Ga8PAs6Sb in Pmm2, (001) plane strained biaxially by -1%
functional: GGA-PBEsol
volume: 22.8 Å³ per atom

KGaF4 in I4/mcm
functional: SevenNet-0 (machine-learned potential)
volume: 15.7 Å³ per atom
observed: KGaF4 (Pnma): volume = 14.56 Å³/atom (diffraction)

Mg2ZnO3 in P-3m1, +1.6% uniaxial deformation along [0001]
functional: r²SCAN+D4
electron effective mass: 0.34 electron masses

Sc2GaAlO6 in P-6m2, (0001) plane strained biaxially by -2.4%
functional: r²SCAN
electron effective mass: 0.60 electron masses

lithium zinc antimonide in P63mc, -1.2% uniaxial deformation along [010]
functional: AM05+U
hole mass (harmonic mean over directions): 0.215 m_e

thallous chloride in Fm-3m, +1.5% uniaxial deformation along [001]
functional: GGA-PBEsol
mean electronic relative permittivity: 4.170
observed: unstrained TlCl (Pm-3m): electronic permittivity = 5.1 (square of refractive index)

NbSi in Cmmm, with the lattice vectors of ZrSi
functional: SCAN
density of states within about 0.2 eV of the Fermi level: 0.584 states/eV per atom

CdPO3 in R3
functional: GGA-PBE
remark: doubtful
hole mass (harmonic mean over directions): 5.573 m_e

CuAgBrI in R3m
functional: MACE-MPA-0 (machine-learned potential)
bulk modulus: 34 GPa

MnZnSe2 in P3m1, (11-20) plane strained biaxially by -1.6%
functional: MACE-MPA-0 (machine-learned potential)
volume: 24.6 Å³ per atom

TiTa in Cmmm, +1.2% uniaxial deformation along [100]
functional: GGA-PBE
lowest optical phonon at the zone centre (negative if imaginary): -38.12 cm⁻¹

AuC6 in P6/mmm, P = 6 GPa
functional: GFN1-xTB (tight binding)
remark: doubtful: it relaxed to a cell whose proportions differ from the given one's by over 8%
volume: 11.6 Å³ per atom